[PET-OMat-S (machine-learned potential)] KRbCo2F6 [Fm-3m, no. 225]: modulus of rigidity (Hill average) = 33.22 GPa, Young's modulus E in the Hill approximation = 85.74 GPa, νH = 0.290, isotropic aggregate VP = 5.217 km s⁻¹, transverse sound velocity vt of the polycrystalline aggregate = 2.835 km s⁻¹, Debye temperature derived from elastic moduli = 387.8 K
[MACE-MPA-0 (machine-learned potential)] LaYH6O6 [P-6, no. 174] (remark: doubtful: the cell is unstable against strain in DFT): modulus of rigidity (Hill average) = 11.87 GPa, Young's modulus E in the Hill approximation = 33.66 GPa, stiffness matrix element C11 = 93.03 GPa, stiffness matrix element C12 = 43.87 GPa, stiffness matrix element C13 = 50.94 GPa, stiffness matrix element C33 = 152.8 GPa
[GGA-PBEsol] Mg3CdSe2Te2 [Pmmm, no. 47]: modulus of rigidity (Hill average) = 34.50 GPa, Young's modulus E in the Hill approximation = 86.37 GPa, νH = 0.252, isotropic aggregate VP = 4.445 km s⁻¹, transverse sound velocity vt of the polycrystalline aggregate = 2.560 km s⁻¹, Debye temperature derived from elastic moduli = 295.1 K
[GGA-PBEsol] YScN2 [P4/mmm] (remark: doubtful): modulus of rigidity (Hill average) = 139.2 GPa, Young's modulus E in the Hill approximation = 334.2 GPa, stiffness matrix element C11 = 370.0 GPa, stiffness matrix element C12 = 93.11 GPa, stiffness matrix element C13 = 91.39 GPa, stiffness matrix element C33 = 380.4 GPa
[PBE+D3(BJ)] delafossite silver indium oxide [R-3m, no. 166]: modulus of rigidity (Hill average) = 24.04 GPa, Young's modulus E in the Hill approximation = 67.27 GPa, stiffness matrix element C11 = 156.7 GPa, stiffness matrix element C12 = 63.65 GPa, stiffness matrix element C13 = 77.43 GPa
[MACE-MPA-0 (machine-learned potential)] Ba2LaRuO6 [R-3, no. 148] (remark: not the ground state): modulus of rigidity (Hill average) = 29.13 GPa, Young's modulus E in the Hill approximation = 80.92 GPa, stiffness matrix element C11 = 170.6 GPa, stiffness matrix element C12 = 112.4 GPa, stiffness matrix element C13 = 92.35 GPa, stiffness matrix element C33 = 162.8 GPa
[PET-OMat-S (machine-learned potential)] Ni4HgGe [P-6m2]: modulus of rigidity (Hill average) = 20.22 GPa, Young's modulus E in the Hill approximation = 58.18 GPa, stiffness matrix element C11 = 213.8 GPa, stiffness matrix element C12 = 193.3 GPa, stiffness matrix element C13 = 82.27 GPa, stiffness matrix element C33 = 284.2 GPa
[PET-OMAD-S+D3(BJ) (machine-learned potential)] In3P2Sb [P3m1]: modulus of rigidity (Hill average) = 24.82 GPa, Young's modulus E in the Hill approximation = 65.39 GPa, stiffness matrix element C11 = 94.88 GPa, stiffness matrix element C12 = 43.81 GPa, stiffness matrix element C13 = 36.72 GPa, stiffness matrix element C33 = 112.2 GPa
[MACE-MPA-0 (machine-learned potential)] wurtzite aluminum antimonide [P63mc, no. 186]: modulus of rigidity (Hill average) = 24.27 GPa, Young's modulus E in the Hill approximation = 62.93 GPa, stiffness matrix element C11 = 85.85 GPa, stiffness matrix element C12 = 39.19 GPa, stiffness matrix element C13 = 30.78 GPa, stiffness matrix element C33 = 90.81 GPa [experimental value: AlSb (F-43m): shear modulus = 31.9 GPa; AlSb (zincblende, F-43m): Young's modulus = 79.4 GPa (isotropic polycrystal average)]
[SevenNet-l3i5 (machine-learned potential)] FeIr2Ni [P-6m2, no. 187]: modulus of rigidity (Hill average) = 94.91 GPa, Young's modulus E in the Hill approximation = 259.6 GPa, stiffness matrix element C11 = 473.0 GPa, stiffness matrix element C12 = 284.3 GPa, stiffness matrix element C13 = 216.0 GPa, stiffness matrix element C33 = 557.1 GPa
[PET-OMAD-S+D3(BJ) (machine-learned potential)] MgZnW2O8 [P2, no. 3]: modulus of rigidity (Hill average) = 62.03 GPa, Young's modulus E in the Hill approximation = 164.2 GPa, νH = 0.324, isotropic aggregate VP = 5.620 km s⁻¹, transverse sound velocity vt of the polycrystalline aggregate = 2.871 km s⁻¹, Debye temperature derived from elastic moduli = 433.7 K
[EAM (force field)] TaMo2 [P-3m1, no. 164]: modulus of rigidity (Hill average) = 103.3 GPa, Young's modulus E in the Hill approximation = 271.8 GPa, stiffness matrix element C11 = 384.2 GPa, stiffness matrix element C12 = 174.5 GPa, stiffness matrix element C13 = 173.7 GPa, stiffness matrix element C33 = 394.3 GPa
[MACE-MPA-0 (machine-learned potential)] HfTa2TiSi4 [R3m]: modulus of rigidity (Hill average) = 69.66 GPa, Young's modulus E in the Hill approximation = 175.3 GPa, stiffness matrix element C11 = 207.0 GPa, stiffness matrix element C12 = 50.83 GPa, stiffness matrix element C13 = 99.15 GPa, stiffness matrix element C33 = 176.8 GPa
[MACE-MPA-0 (machine-learned potential)] LaNiZn2 [Cmmm, no. 65]: modulus of rigidity (Hill average) = 20.74 GPa, Young's modulus E in the Hill approximation = 55.78 GPa, νH = 0.344, isotropic aggregate VP = 3.580 km s⁻¹, transverse sound velocity vt of the polycrystalline aggregate = 1.743 km s⁻¹, Debye temperature derived from elastic moduli = 214.9 K
[PET-MAD-S 1.6 (machine-learned potential)] Sc2InN3 [Immm, no. 71]: modulus of rigidity (Hill average) = 127.4 GPa, Young's modulus E in the Hill approximation = 313.8 GPa, νH = 0.231, isotropic aggregate VP = 7.924 km s⁻¹, transverse sound velocity vt of the polycrystalline aggregate = 4.686 km s⁻¹, Debye temperature derived from elastic moduli = 679.5 K
[PET-MAD-S 1.6+D3(BJ) (machine-learned potential)] AlBNP [P-6m2, no. 187]: modulus of rigidity (Hill average) = 48.17 GPa, Young's modulus E in the Hill approximation = 120.3 GPa, stiffness matrix element C11 = 446.1 GPa, stiffness matrix element C12 = 150.8 GPa, stiffness matrix element C13 = 2.30 GPa, stiffness matrix element C33 = 24.54 GPa
[PBE+U] Cu2Se [Pn-3m]: modulus of rigidity (Hill average) = 2.17 GPa, Young's modulus E in the Hill approximation = 6.39 GPa, stiffness matrix element C11 = 45.24 GPa, stiffness matrix element C12 = 43.40 GPa, stiffness matrix element C44 = 3.79 GPa
[EAM (force field)] Co2CuAl [P3m1]: modulus of rigidity (Hill average) = 36.55 GPa, Young's modulus E in the Hill approximation = 96.52 GPa, stiffness matrix element C11 = 134.1 GPa, stiffness matrix element C12 = 74.63 GPa, stiffness matrix element C13 = 50.55 GPa, stiffness matrix element C33 = 188.9 GPa
[PET-OMat-S (machine-learned potential)] InGaAlN3 [P63mc, no. 186]: modulus of rigidity (Hill average) = 86.21 GPa, Young's modulus E in the Hill approximation = 217.7 GPa, stiffness matrix element C11 = 270.0 GPa, stiffness matrix element C12 = 95.30 GPa, stiffness matrix element C13 = 81.11 GPa, stiffness matrix element C33 = 323.0 GPa
[GFN1-xTB (tight binding)] TiVC2 [Imma, no. 74]: modulus of rigidity (Hill average) = 125.4 GPa, Young's modulus E in the Hill approximation = 321.6 GPa, highest zone-center phonon frequency of the computed cell = 636.9 cm-1, ΔE vs. R-3m order = -14.22 meV/atom, νH = 0.283, isotropic aggregate VP = 8.574 km s⁻¹
[GFN1-xTB (tight binding)] Ge7Si [P3m1, no. 156]: modulus of rigidity (Hill average) = 34.13 GPa, Young's modulus E in the Hill approximation = 87.90 GPa, stiffness matrix element C11 = 120.8 GPa, stiffness matrix element C12 = 48.80 GPa, stiffness matrix element C13 = 38.73 GPa, stiffness matrix element C33 = 127.2 GPa
[PET-MAD-S 1.6 (machine-learned potential)] InSrN [P42/mmc, no. 131], on the lattice of LiSrN: modulus of rigidity (Hill average) = 70.64 GPa, Young's modulus E in the Hill approximation = 180.7 GPa, stiffness matrix element C11 = 312.9 GPa, stiffness matrix element C12 = 115.6 GPa, stiffness matrix element C13 = 90.62 GPa, stiffness matrix element C33 = 132.9 GPa
[PET-OMat-S (machine-learned potential)] KRuMnAs2 [I-4m2, no. 119]: modulus of rigidity (Hill average) = 21.62 GPa, Young's modulus E in the Hill approximation = 54.91 GPa, stiffness matrix element C11 = 73.01 GPa, stiffness matrix element C12 = 26.34 GPa, stiffness matrix element C13 = 29.70 GPa, stiffness matrix element C33 = 47.46 GPa
[optB88-vdW] cadmium(II) iodide [R-3m, no. 166]: modulus of rigidity (Hill average) = 9.01 GPa, Young's modulus E in the Hill approximation = 23.25 GPa, stiffness matrix element C11 = 41.62 GPa, stiffness matrix element C12 = 15.72 GPa, stiffness matrix element C13 = 9.23 GPa [experimental value: CdI2 (CdI2 type, P-3m1): shear modulus = 8.51 GPa (298 K, Hill average from single-crystal constants, Brillouin scattering)]
[PET-OMat-S (machine-learned potential)] Ti3Ge [Pm-3n, no. 223]: modulus of rigidity (Hill average) = 46.70 GPa, Young's modulus E in the Hill approximation = 123.4 GPa, stiffness matrix element C11 = 192.3 GPa, stiffness matrix element C12 = 76.86 GPa, stiffness matrix element C44 = 40.51 GPa, νH = 0.322
[Stillinger-Weber (force field)] Hg3SSeTe [P3m1, no. 156]: modulus of rigidity (Hill average) = 16.71 GPa, Young's modulus E in the Hill approximation = 45.17 GPa, stiffness matrix element C11 = 70.99 GPa, stiffness matrix element C12 = 39.95 GPa, stiffness matrix element C13 = 38.19 GPa, stiffness matrix element C33 = 82.31 GPa
[r²SCAN] zinc-blende indium(III) phosphide [F-43m, no. 216]: modulus of rigidity (Hill average) = 34.85 GPa, Young's modulus E in the Hill approximation = 89.15 GPa, stiffness matrix element C11 = 97.19 GPa, stiffness matrix element C12 = 52.34 GPa, stiffness matrix element C44 = 46.82 GPa [experimental value: shear modulus = 36.5 GPa (zincblende, isotropic polycrystal average), Young's modulus = 92 GPa (zincblende, single crystal, 300 K, any direction within (111) plane, derived from measured elastic constants, ultrasound velocity), C11 = 101.1 GPa, C12 = 57.6 GPa (single crystal, 298 K), C44 = 44.2 GPa (zinc blende, 300 K)]
[PET-OMat-S (machine-learned potential)] Ni7Al2Sn2 [P-6m2, no. 187]: modulus of rigidity (Hill average) = 41.23 GPa, Young's modulus E in the Hill approximation = 112.9 GPa, stiffness matrix element C11 = 237.8 GPa, stiffness matrix element C12 = 142.4 GPa, stiffness matrix element C13 = 70.24 GPa, stiffness matrix element C33 = 261.0 GPa
[MACE-MPA-0 (machine-learned potential)] antiperovskite Ca3SnO: modulus of rigidity (Hill average) = 44.41 GPa, Young's modulus E in the Hill approximation = 107.2 GPa, stiffness matrix element C11 = 105.8 GPa, stiffness matrix element C12 = 38.35 GPa, stiffness matrix element C44 = 53.42 GPa
[PET-OMat-S (machine-learned potential)] CsMnSb [P4/nmm]: modulus of rigidity (Hill average) = 8.93 GPa, Young's modulus E in the Hill approximation = 22.86 GPa, νH = 0.279, isotropic aggregate VP = 2.466 km s⁻¹, transverse sound velocity vt of the polycrystalline aggregate = 1.364 km s⁻¹, Debye temperature derived from elastic moduli = 137.4 K
[MACE-MPA-0 (machine-learned potential)] GeSi7 [P-43m, no. 215]: modulus of rigidity (Hill average) = 47.52 GPa, Young's modulus E in the Hill approximation = 119.8 GPa, stiffness matrix element C11 = 124.5 GPa, stiffness matrix element C12 = 63.13 GPa, stiffness matrix element C44 = 63.74 GPa
[r²SCAN+D4] CsKTe [F-43m, no. 216]: modulus of rigidity (Hill average) = 3.99 GPa, Young's modulus E in the Hill approximation = 10.85 GPa, stiffness matrix element C11 = 19.87 GPa, stiffness matrix element C12 = 9.17 GPa, stiffness matrix element C44 = 3.28 GPa